[PET-MAD-S 1.6 (machine-learned potential)] Ag2 Cu3 (I4/mmm): single-crystal elastic constant C44 = 69.83 GPa, Poisson's ratio νH in the Hill approximation = 0.327, polycrystalline longitudinal sound velocity = 4.229 km/s, transverse elastic wave velocity in the polycrystal = 2.143 km/s, θD^el = 297.9 K
[DFT (PBEsol)] NiCu6 (C2/m): ⟨d⟩ from the Ni site to its 12 NNs = 2.495 angstrom
[N12] Ag1 Zn5 (Cmmm), +1.2% isotropic strain within the (001) plane: DOS near EF (about ±0.2 eV) = 0.290 states/eV per atom
[hybrid DFT (HSE06)] barium sulphide (Pm-3m), pressure: 6 GPa: atomic volume = 25.2 Å3/atom [experimental value: BaS (Fm-3m) at ambient pressure: volume = 32.58 Å³/atom (diffraction)]
[vdW-DF-cx] Ba1 H5 Rh1 Sr1 (Imm2), [100] axis strained uniaxially by -1.2%: CBM effective mass = 0.65 m_e
[DFT (PBEsol)] Sc3Ir2Cd3 (P-62m): single-crystal elastic constant C33 = 158.4 GPa, single-crystal elastic constant C44 = 45.27 GPa, Poisson's ratio νH in the Hill approximation = 0.326, polycrystalline longitudinal sound velocity = 4.205 km/s, transverse elastic wave velocity in the polycrystal = 2.139 km/s, θD^el = 267.9 K
[hybrid DFT (HSE06)] MgZn5S4Te2 (R3): heat of formation = -0.89 eV per atom
[DFT (PBEsol)] Al1 Co1 Sn1 (I4mm): atomic volume = 15.3 Å3/atom
[AM05] As1 La4 P2 Se1 (P2/m): DOS near EF (about ±0.2 eV) = 0.290 states/eV per atom
[revTPSS] Co7 Cu1 (Fm-3m): DOS near EF (about ±0.2 eV) = 1.116 states/eV per atom, electron spin polarization in an energy window around EF = -76.21 %, highest spin moment of any atom = 1.729 μB
[DFT (r2SCAN)] InGaAlTe4 (P-421m), P-4 order with 33% unlike pairs (remark: doubtful: it includes the strain energy of another functional's geometry): heat of formation = -0.38 eV per atom
[LC-ωPBE] beta-gallium(II) sulfide (P63/mmc), +2.25% [11-20]/[1-100] shear strain: calculated smallest valence-to-conduction band gap at the same k-point = 7.718 eV [experimental value: unstrained GaS (P63/mmc): smallest direct gap = 3.05 eV]